## tetragonal HfSnTe2 in P4mm
optB88-vdW results
volume: 27 Å³ per atom

## monoclinic TiTa2W8 in C2/m
r²SCAN+SOC results
volume: 16 Å³ per atom

## rhombohedral CdSnO3 (cadmium metastannate) in R-3c
PBEsol results
volume: 12 Å³ per atom

## orthorhombic VRh2 in Pnma
PET-OMat-S (machine-learned potential) results
volume: 14 Å³ per atom

## tetragonal Y2ScCu3 in P4/mmm
MACE-MPA-0 (machine-learned potential) results
volume: 20 Å³ per atom

## rhombohedral MgCN2 (magnesium carbodiimide) in R-3m
PBEsol results
volume: 11 Å³ per atom

## orthorhombic Co3PtCu5 in Fmm2
EAM (force field) results
volume: 12 Å³ per atom

## orthorhombic RuSn3Pb5 in Amm2
r²SCAN+SOC results
volume: 28 Å³ per atom

## hexagonal Hf4InGaN2 in P-6m2
PBEsol results
volume: 16 Å³ per atom

## tetragonal Ba4Mg4Al3Ga in I4mm
r2SCAN results
volume: 32 Å³ per atom

## Ru3CoNiAl5 in P4mm
MACE-MPA-0 (machine-learned potential) results
volume: 13 Å³ per atom

## triclinic ZnCu2Al2Te6 in P1
PBEsol results
volume: 28 Å³ per atom

## Sn3Se4 in C2/m
r2SCAN results
volume: 28 Å³ per atom

## cubic Ca3PBr3 in Pm-3m
PET-OMAD-S (machine-learned potential) results
volume: 28 Å³ per atom

## YRhCd4 in F-43m
CAM-B3LYP results
volume: 20 Å³ per atom

## PbSiC2 in Amm2
PET-MAD-S 1.6 (machine-learned potential) results
volume: 16 Å³ per atom

## AgSO3 in C2/m
SevenNet-l3i5+D3(BJ) (machine-learned potential) results
volume: 15 Å³ per atom

## trigonal Cd6Zn6S9TeSe2 in P31m
PBEsol results
volume: 23 Å³ per atom

## tetragonal VNi2Zn in P4/mmm
LDA results
volume: 11 Å³ per atom

## rhombohedral CsCrTe2 in R-3m
SevenNet-0 (machine-learned potential) results
volume: 34 Å³ per atom

## RbBrF2 in R-3m
r2SCAN results
volume: 27 Å³ per atom

## CdHg6SeTe2S4 in Cm
r2SCAN results
volume: 29 Å³ per atom

## Ag2Zn8Ga in C2/m
PBEsol results
volume: 15 Å³ per atom

## cubic Ti6Sn2O in Fm-3m
r2SCAN results
volume: 16 Å³ per atom

## tetragonal ZrTi3Au4In8 in I4/mmm
SevenNet-0 (machine-learned potential) results
volume: 20 Å³ per atom

## tetragonal LaY4Ag in P4/mmm
MACE-MPA-0 (machine-learned potential) results
volume: 31 Å³ per atom

## tetragonal Rh3Ag4 in I4/mmm
PBEsol results
volume: 15 Å³ per atom

## RuPt in P4/mmm
r2SCAN results
volume: 14 Å³ per atom

## monoclinic La2FeRhGe4 in Pm
r2SCAN results
volume: 20 Å³ per atom

## hexagonal Ba5Ca in P-62m
PBEsol results
volume: 54 Å³ per atom

## tetragonal La4Zn2O in I4/mmm
PBEsol results
volume: 26 Å³ per atom

## orthorhombic GaS (gallium monosulfide) in Cmcm
rev-vdW-DF2 results
volume: 22 Å³ per atom
lab value: GaS (P63/mmc): volume = 21.57 Å³/atom (diffraction)